Simulation summary

| Compound | Symmetry | Case | Theory | Remark | Result | observed |
|---|---|---|---|---|---|---|
| W4CrN5 (tungsten chromium nitride) | No. 38 | O incorporated on the N sublattice (site 3 of 5), 20% O | DFT (PBEsol) | doubtful: differences from other cells or methods may come from unequal k-meshes, smearings or other settings | maximum atom-resolved spin moment 2.134 μ_B | - |
| SnGeSiN4 | No. 11 | neutral Si antisite on the Ge site, 28-atom cell | DFT-LDA | - | calculated largest energy gap near the Fermi level 1.922 eV; calculated occupied-unoccupied gap 1.922 eV | - |
| Mo3TlTe3 (molybdenum thallium telluride) | No. 176 | (0001) slab, 6.8 Å film | DFT (PBEsol) | - | workfunction 4.35 eV | - |
| PdPtGeSi | No. 6 | - | PET-MAD-S 1.6 (machine-learned potential) | - | modulus of rigidity (Hill average) 63.62 GPa; aggregate Young's modulus Y (VRH) 167.1 GPa; highest Γ-point phonon frequency of the simulation cell 355.7 1/cm; formation energy referenced to the Pmc21 phases of Pt2GeSi and Pd2GeSi -20.17 meV per atom | - |
| Pt2Ga3 | P-3m1 | (0001) surface, 5.3 Å film | DFT (PBEsol) | doubtful | DOS within ~0.2 eV of EF 0.293 states/eV per atom | - |
| δ-hafnium nitride | - | P incorporated on the N sublattice, 1 in 16 | DFT (PBEsol) | - | DOS within ~0.4 eV of EF 0.290 states/eV per atom | - |
| AgCuAs2S2 | Pmn21 | (100) surface, 5.8 Å film | PBE+D3 | - | electron affinity 4.00 eV | - |
| CaMgH4 (calcium magnesium hydride) | No. 109 | - | DFT (PBE) | - | average volume per atom 12.6 A^3/atom | - |
| Ga2NAs | R3m | (11-20) surface, 7.1 Å film | DFT (PBEsol) | - | electron affinity 4.41 eV | - |
| Sn2GeSi | No. 160 | Ga incorporated on the Sn sublattice (next to 1 Si and 3 Sn), 1 in 14 | PW91 | doubtful: it includes the strain energy of another functional's geometry | energy of substitution -0.37 eV | - |
| rhombohedral silver antimony telluride | - | - | DFT (PBEsol) | - | unit cell dimension a 4.279 Å; cell length c 20.39 Å | a = 4.295, c = 21.073 Å (neutron powder diffraction) |
| Mn-Cu-In-Al compound MnCuInAl | No. 99 | - | SevenNet-0 (machine-learned potential) | - | average volume per atom 15.1 A^3/atom | - |
| Cd3Hg2S3Se2(11-20) surface | No. 160 | 8.6 Å film | DFT (PBE) | - | E_surf 0.22 J m-2 | - |
| Pb4SnSeS4 | No. 44 | - | MS2 | doubtful: it includes the strain energy of another functional's geometry | formation energy -0.49 eV/atom | - |
| HfZr2TiO8 (hafnium zirconium titanium oxide) | No. 121 | vanadium incorporated on the Ti sublattice, 1 in 4 | DFT (PBE) | - | calculated largest energy gap near the Fermi level 2.266 eV; calculated occupied-unoccupied gap 0.139 eV | - |
| MnP-type cobalt monophosphide | - | - | DFT (PBEsol) | - | formation energy -0.70 eV/atom | formation enthalpy -30 kcal/mol (orthorhombic, 298 K) |
| zinc-blende indium antimonide | No. 216 | - | DFT (PBE) | doubtful: it includes the strain energy of another functional's geometry | formation energy -0.11 eV/atom | formation enthalpy -30.5 kJ/mol (298.15 K) |
| Ti-Au-Ag compound TiAuAg2 | No. 123 | (110) slab, 4.8 Å film | DFT (PBE) | - | workfunction 4.04 eV | - |
| tetragonal strontium nickel molybdate | - | neutral Mo antisite on the Ni site, 40-atom cell | r2SCAN meta-GGA | - | net μ_spin per cell 8 μ_B; maximum atom-resolved spin moment 1.699 μ_B | - |
| In2S2Se(100) surface | No. 5 | 4.9 Å film | rVV10 | - | electron affinity 5.46 eV | - |
| inverse Heusler Mn2RuSi(110) surface | - | 4.0 Å film | DFT (PBEsol) | - | E_surf 2.80 J m-2 | - |
| Ge2Sb2S5 | No. 164 | nanosheet, 1 layer | DFT-LDA | - | electron affinity 5.09 eV | - |
| In2GaAl2N5 (indium gallium aluminum nitride) | No. 44 | - | PET-OMat-S (machine-learned potential) | - | formation energy -0.61 eV/atom | - |
| TiMoN (titanium molybdenum nitride) | No. 109 | - | DFT (PBE) | - | DOS within ~0.2 eV of EF 0.828 states/eV per atom | - |